Ta3ZrMg4N8 (#166) by r²SCAN → shear modulus of elasticity 158 GPa, modulus of elasticity 383 GPa, transverse contraction ratio 0.21, D_calc 8.24 g/cm^3, bulk modulus B 222 GPa, Ranganathan–Ostoja-Starzewski anisotropy index 0.21
RaCo2As2O8 (#148) by r2SCAN+U → magnetic moment per atom 0.46 Bohr magnetons per atom
Ac2(CN2)Se2 (C2/m) by r²SCAN → energy above the hull (EAH) 0.0 meV atom⁻¹, energy of cohesion 5.82 eV/atom, D_calc 6.53 g/cm^3, formation enthalpy with spin-orbit coupling -1.629 eV/atom
Ni2Pt (Immm) by r²SCAN → elastic constant C44 122 GPa, elastic constant C55 73.1 GPa, elastic constant C66 127 GPa
L21 InAu2Sc by r²SCAN → Im ε_inter at ħω = 0.5 eV 15, Im ε_inter at ħω = 0.75 eV 20, Im ε_inter at ħω = 1 eV 37, Im ε_inter at ħω = 1.25 eV 39, Im ε_inter at ħω = 1.5 eV 31, Im ε_inter at ħω = 2 eV 14
Al8La3Ca (#156) by r²SCAN → ΔHf -0.47 eV/atom
AgS (#63) by r²SCAN → Im ε_inter at ħω = 0.5 eV 18, Im ε_inter at ħω = 0.75 eV 3.8, Im ε_inter at ħω = 1 eV 0.97, Im ε_inter at ħω = 1.25 eV 0.48, Im ε_inter at ħω = 1.5 eV 0.70, Im ε_inter at ħω = 2 eV 3.9
Cu2WS4 (P-42m) by r2SCAN+rVV10 shifted to the HSE06 gap → refractive index n (λ → ∞) 2.57, ε_inf 6.61, n at 589 nm 2.81, Δn (long-wavelength limit) 0.284, birefringence at a wavelength of 589 nm 0.362, direct absorption onset at α = 1 μm⁻¹ 2.76 eV
Ag2F5 (#2) by r2SCAN shifted to the HSE06 gap → principal refractive index at 589 nm (34° from b) 2.31, principal refractive index at 589 nm (49° from a) 3.43, index of refraction for c-polarized light (589 nm) 4.12
adamite (Zn2AsO5H) by r²SCAN → ΔHf -1.49 eV/atom; vs experiment: formation enthalpy -1402 kJ/mol (powder, 298.15 K, acid-solution calorimetry in 5 N HCl)
CoMnO4 (Pmc21) by r2SCAN+U+rVV10 → K0 78 GPa
C20H30N4O10 (P-1) by r2SCAN+rVV10 → density-of-states mass of conduction electrons 6.7 mₑ, NC (300 K) 4.4e+20 per cm³, splitting between the lowest and second-lowest conduction bands 0.01 eV, hole density-of-states effective mass 19 mₑ, effective density of states at the valence band edge at 300 K 2e+21 per cm³, splitting of the top two valence bands 0.23 eV
PtRhZr (#194) by r²SCAN → reflectance at 450 nm 55 %, reflectance at 550 nm 56 %, reflectance at 633 nm 56 %, reflectance at 650 nm 55 %
CuSc4C2Sb (#187) by r²SCAN → color coordinate L* 75, CIELAB red-green coordinate a* -1, b* (CIELAB color) -1, chroma C* 1
Ti3MnCaSr3O12 (#28) by r2SCAN+U → mh* along c 1.1 mₑ, a-axis hole effective mass 2.5 mₑ, m*h,b 3.4 mₑ
TlSr(CO3)2 (C2/c) by r²SCAN → average QTAIM charge of Tl 1.24 e, average QTAIM charge of Sr 1.71 e, average QTAIM charge of C 2.33 e, average QTAIM charge of O -1.27 e